Simulation summary

Q: What does HSE12 give for the (001) surface plane of alpha-TeVO₄ (No. 14) (18.1 Å slab)?
A: The max. atomic spin moment m_s is 0.839 Bohr magnetons.

Q: What does GGA-PBEsol give for the (001) surface plane of cubic CrLaF₆ (No. 225) (12.6 Å slab)?
A: The max. atomic spin moment m_s is 2.480 Bohr magnetons.

Task: estimate the rev-vdW-DF2 result for orthorhombic CrSbSe₃ (No. 62).
Answer: max. atomic spin moment m_s 2.952 Bohr magnetons

Q: What does HSE06 give for Cd substituting for Fe in cubic BaFeO3 (Pm-3m) (1 in 7) (remark: doubtful: the result may have an error that comes from the set-up or the analysis)?
A: The max. atomic spin moment m_s is 3.287 Bohr magnetons.

Task: estimate the r²SCAN result for neutral Pb on the Te site in rhombohedral CdPb₃Se₃Te (No. 160) (32 atoms per supercell).
Answer: max. atomic spin moment m_s 0.388 Bohr magnetons

Q: What does N12 give for the (001) surface plane of monoclinic WCuO₄ (No. 14) (5.3 Å slab) (remark: not the ground state)?
A: The max. atomic spin moment m_s is 0.552 Bohr magnetons.

Task: estimate the HLE16 result for cubic MnZrSr₂O₆ (No. 225) (remark: not the ground state).
Answer: max. atomic spin moment m_s 3.284 Bohr magnetons

Q: What does GGA-PBEsol give for Ba3Cr2S6 (R-3c) (remark: not the ground state)?
A: The max. atomic spin moment m_s is 2.791 Bohr magnetons.

Task: estimate the r2SCAN+rVV10 result for the (100) surface plane of orthorhombic CoBaO₃ (No. 63) (11.4 Å slab).
Answer: max. atomic spin moment m_s 1.983 Bohr magnetons

Task: estimate the sX-LDA result for VAlO3 (P21/m) (remark: not the ground state).
Answer: max. atomic spin moment m_s 1.976 Bohr magnetons

Q: What does GGA-PBEsol give for rhombohedral CeRbSe₂ (No. 166)?
A: The max. atomic spin moment m_s is 0.947 Bohr magnetons.

Task: estimate the GGA-PBEsol result for a Sc atom occupying a Ti lattice site in monoclinic GaTiF₅ (No. 15) (1/4 substitution) (remark: doubtful: differences from other cells or methods may come from unequal k-meshes, smearings or other settings).
Answer: max. atomic spin moment m_s 0.209 Bohr magnetons

Q: What does HISS give for monoclinic Rh₂CrTe₄ (No. 12)?
A: The max. atomic spin moment m_s is 3.747 Bohr magnetons.

Task: estimate the HSE06 result for triclinic Ru₂BaO₈ (No. 2).
Answer: max. atomic spin moment m_s 0.526 Bohr magnetons

Q: What does TASK give for triclinic MnAc₂O₂Se₂ (No. 2)?
A: The max. atomic spin moment m_s is 4.544 Bohr magnetons.

Q: What does r²SCAN give for the (010) surface plane of monoclinic MnAg₃F₇ (No. 8) (10.6 Å slab)?
A: The max. atomic spin moment m_s is 2.812 Bohr magnetons.

Q: What does r²SCAN give for the (100) surface plane of tetragonal ULi₃O₄ (No. 139) (6.7 Å slab)?
A: The max. atomic spin moment m_s is 1.339 Bohr magnetons.

Task: estimate the DD-RSH-CAM result for a Mn atom occupying a Cu lattice site in monoclinic AlCdCuTe₃ (No. 8) (1/6 substitution).
Answer: max. atomic spin moment m_s 4.709 Bohr magnetons

Task: estimate the SCAN+rVV10 result for Ba2HoSbO6 (Fm-3m) (remark: not the ground state).
Answer: max. atomic spin moment m_s 3.891 Bohr magnetons

Q: What does BEEF-vdW give for the (110) surface plane of beta-Ni₂P₂O₇ (5.0 Å slab) (remark: not the ground state)?
A: The max. atomic spin moment m_s is 1.611 Bohr magnetons.

Task: estimate the WC result for the (010) surface of Cu2V2O7 (Fdd2) (5.1 Å film) (remark: not the ground state).
Answer: max. atomic spin moment m_s 0.505 Bohr magnetons

Task: estimate the B3LYP result for a neutral Ag monovacancy in orthorhombic BiAgSBr₂ (No. 63) (30 atoms per supercell).
Answer: max. atomic spin moment m_s 0.086 Bohr magnetons

Task: estimate the r²SCAN result for the (11-20) surface plane of trigonal MnNaCs₂H₆ (No. 164) (12.4 Å slab).
Answer: max. atomic spin moment m_s 1.720 Bohr magnetons

Q: What does SCAN+rVV10 give for tetragonal NdTeCl (No. 129)?
A: The max. atomic spin moment m_s is 2.728 Bohr magnetons.

Task: estimate the SCAN+rVV10 result for rhombohedral CrInO₃ (No. 148).
Answer: max. atomic spin moment m_s 2.843 Bohr magnetons
In the lab, CrInO3 (Pnma) shows an ordered moment of 2.5 μB (for Cr, at 1.5 K, by neutron diffraction, on a polycrystal).

Task: estimate the r²SCAN result for triclinic Mn₂Ca₂O₂SSe (No. 1).
Answer: max. atomic spin moment m_s 3.953 Bohr magnetons

Task: estimate the AM05 result for Cs2MoF5 (P4/mmm).
Answer: max. atomic spin moment m_s 2.516 Bohr magnetons

Q: What does GGA-PBEsol give for trigonal Fe₂HfBa₃O₉ (No. 164) (remark: doubtful: the moment doesn't fit the electron count, so bands are partly filled on this k-mesh)?
A: The max. atomic spin moment m_s is 2.918 Bohr magnetons.

Q: What does r²SCAN give for orthorhombic BiGd₃O₇ (No. 63)?
A: The max. atomic spin moment m_s is 6.749 Bohr magnetons.

Task: estimate the r2SCAN+rVV10 result for a neutral Mo vacancy (site 2 of 2) in WMo3S8 (P-6m2) (48-atom cell).
Answer: max. atomic spin moment m_s 0.283 Bohr magnetons

Task: estimate the HSE06 result for hexagonal Zn₄MnMgSe₆ (No. 174).
Answer: max. atomic spin moment m_s 4.486 Bohr magnetons

Q: What does HSE06 give for a Mn atom occupying a Nb lattice site in 2H-NbS₂ (No. 194) (1/8 substitution)?
A: The max. atomic spin moment m_s is 3.292 Bohr magnetons.